Formula  Space group  Case  Theory  Mean atomic volume [Å3/atom]  experiment
filled skutterudite LaOs4Sb12  -  -  PET-MAD-S 1.6 (machine-learned potential)  24  -
CrP3Si3  P21  -  PBE  17  -
GaAl5PAs5  P3m1  -0.75% biaxial strain in the (0001) plane  SevenNet-l3i5 (machine-learned potential)  18  -
Ge3N8Si3  Pm  -  r2SCAN  11  -
Pd3Ni3GeSi2  P-6  -  SevenNet-0 (machine-learned potential)  13  -
CuGaO8W2  P2  -1.2% uniaxial strain parallel to [001]  PBEsol  11  -
Co3Fe2Ni3  P4mm  biaxial ε∥ = +4.5%, (110) plane  PBEsol  11  -
ZnO  F-43m  -  PET-OMat-S (machine-learned potential)  12  ZnO (P63mc): volume = 11.80 Å³/atom (diffraction)
Al3As3PSb  Pm  -  LDA  23  -
Mg7O8Zn  P2/m  -  PET-OMat-S (machine-learned potential)  10  -
AgLaPb5  P4/mmm  biaxial ε∥ = +1.5%, (001) plane  PBEsol  29  -
rock-salt SnSe  Fm-3m  -0.75% uniaxial strain along [001]  PET-OMat-S (machine-learned potential)  28  unstrained SnSe (Fm-3m): volume = 27.27 Å³/atom (diffraction)